With PBE, we obtain for scandium gallium nitride (Sc2GaN3) (P-3m1) an atomic volume of 10.9 A^3/atom.

Calculations on strontium titanium oxide (SrTiO3) (Imma) with SevenNet-l3i5 (machine-learned potential) yield an atomic volume of 12.2 A^3/atom. Measurements on SrTiO3 (Pm-3m) find a volume of 11.85 Å³/atom (diffraction).

With LDA, we obtain for shcherbinaite (V2O5) (at 0.5 gigapascals) (remark: doubtful: it relaxed to a cell whose proportions differ from the given one's by over 8%) an atomic volume of 11.5 A^3/atom. Experimentally, V2O5 (Pmmn) at ambient pressure has a volume of 12.65 Å³/atom (diffraction).

Calculations on rubidium cadmium arsenide (RbCd4As3) (R-3m) with LDA yield an atomic volume of 25.3 A^3/atom. Experiment gives RbCd4As3 (R-3m) a volume of 26.70 Å³/atom (200 K, diffraction).

With PBE, we obtain for rhombohedral BaTiO3 (ε_[0001] = +1%, uniaxial) an atomic volume of 13.7 A^3/atom. In the lab, unstrained BaTiO3 (R3m) shows a volume of 12.84 Å³/atom (diffraction).

With PET-OMat-S+D3(BJ) (machine-learned potential), we obtain for ordered Mo0.75W0.25S2 (Imm2) (biaxial ε∥ = +1%, (010) plane) an atomic volume of 17.8 A^3/atom.

Calculations on scandium aluminum oxide (ScAlO3) (R32) (at 8 gigapascals) with PBEsol yield an atomic volume of 9.7 A^3/atom. In experiments on ScAlO3 (Pnma) at ambient pressure, the volume is 9.30 Å³/atom (283 K, diffraction).

With GFN1-xTB (tight binding), we obtain for ordered Ge0.25Si0.75 (Imm2) (biaxial ε∥ = +1.5%, (010) plane) an atomic volume of 23.1 A^3/atom.

Calculations on rock-salt CaSe (Fm-3m) (-0.75% uniaxial strain along [110]) with PET-OMat-S+D3(BJ) (machine-learned potential) yield an atomic volume of 25.3 A^3/atom.

With r2SCAN, we obtain for Ta3C2Si (P63/mmc) (-0.5% biaxial strain in the (0001) plane) an atomic volume of 12.7 A^3/atom.

With PBEsol, we obtain for intermetallic AuZn3 (Pm-3m) an atomic volume of 14.6 A^3/atom. Experimentally, AuZn3 (Pm-3n) has a volume of 15.43 Å³/atom (diffraction).

Calculations on intermetallic Cu2NiSn (Amm2) (biaxial ε∥ = -1%, (001) plane) with PBEsol yield an atomic volume of 13.2 A^3/atom. In the lab, unstrained Cu2NiSn (Fm-3m) shows a volume of 13.26 Å³/atom (diffraction).

Calculations on Si5GeN8 (Cc) (-0.8% uniaxial strain along [100]) with PBEsol yield an atomic volume of 10.8 A^3/atom.

Calculations on SbVS4 (P-6m2) with PBE+D3(BJ) yield an atomic volume of 19.2 A^3/atom.

With MACE-MPA-0 (machine-learned potential), we obtain for lithium gallium oxide (Li3GaO3) (R32) an atomic volume of 14.3 A^3/atom.

With PBEsol, we obtain for Nb2O5 (Pmmn) (-3% biaxial strain in the (010) plane) an atomic volume of 13.4 A^3/atom. When unstrained Nb2O5 (C2/c) is measured, the volume is 11.91 Å³/atom (diffraction).